compound  space group  theory  remark  atomic volume [Å3/atom]  measured
tetragonal bismuth oxychloride  -  DFT (r2SCAN)  -  19.2  volume = 18.52 Å³/atom (diffraction)
Cs1 Cu1 S3 Zr1  Cmcm, no. 63  DFT (r2SCAN)  -  24.2  -
PtCu3  Pm-3m  vdW-DF-cx  -  12.5  -
Ba1 O9 Si3 Ti1  P-6c2, no. 188  r2SCAN0  -  13.2  volume = 13.31 Å³/atom (diffraction)
perovskite samarium chromite  -  BLYP  -  11.9  SmCrO3 (Pm-3m): volume = 11.50 Å³/atom (diffraction)
olivine-type Mg2GeSe4  -  LAK  -  24.5  -
tetragonal lanthanum dicarbide  I4/mmm, no. 139  DFT (r2SCAN)  -  17.1  volume = 16.95 Å³/atom (diffraction)
pyrite-type nickel disulfide  -  PBE+D3  D3 may have made this false  14.3  volume = 15.24 Å³/atom (135 K, diffraction)
In6S7  P21/m  hybrid DFT (HSE06)  -  23.5  volume = 22.86 Å³/atom (diffraction)
Cs2 Mg1 Se8 Sn3  P2_12_12_1, no. 19  r2SCAN+D3  -  33.5  volume = 33.29 Å³/atom (293 K, diffraction)
A15 V3Si  Pm-3n  BLYP  -  13.4  volume = 13.03 Å³/atom (diffraction)
sodium nitrite (NaNO2)  Imm2, no. 44  vdW-DF3-opt2  -  13.0  volume = 13.92 Å³/atom (diffraction)
full-Heusler Ru2VSi  -  r2SCAN+D4  -  12.7  -
rhodium silicide (RhSi)  P2_1/c, no. 14  DFT (r2SCAN)  -  13.2  volume = 13.04 Å³/atom (diffraction)
K2WO4  C2/m  RPBE  -  21.0  volume = 18.36 Å³/atom (diffraction)
cesium antimony bromide (Cs3Sb2Br9)  P-3m1, no. 164  revPBE  -  45.8  volume = 37.80 Å³/atom (diffraction)
Cs2W3O9(TeO3)  P63  optB88-vdW  -  16.3  volume = 16.03 Å³/atom (296 K, diffraction)
YNi2B2C  I4/mmm  B3LYP  -  11.0  -
tetragonal cesium superoxide  I4/mmm, no. 139  vdW-DF-cx  -  22.8  volume = 24.55 Å³/atom (diffraction)
sodium metasilicate (Na2SiO3)  Cmc2_1, no. 36  revTPSS  -  13.1  volume = 12.58 Å³/atom (diffraction)
O'3-sodium nickel oxide  -  r2SCAN+U, at 300 K with vibrations  -  10.0  volume = 9.98 Å³/atom (diffraction)
Magnéli phase V5O9  P-1  BLYP  -  10.5  volume = 10.00 Å³/atom (diffraction)
chalcopyrite silver indium sulfide  I-42d, no. 122  r2SCAN0  -  24.5  volume = 24.16 Å³/atom (diffraction)
Cl5 Hg7 In1 S6  P-1, no. 2  DFT (r2SCAN)  -  26.2  volume = 25.02 Å³/atom (293 K, diffraction)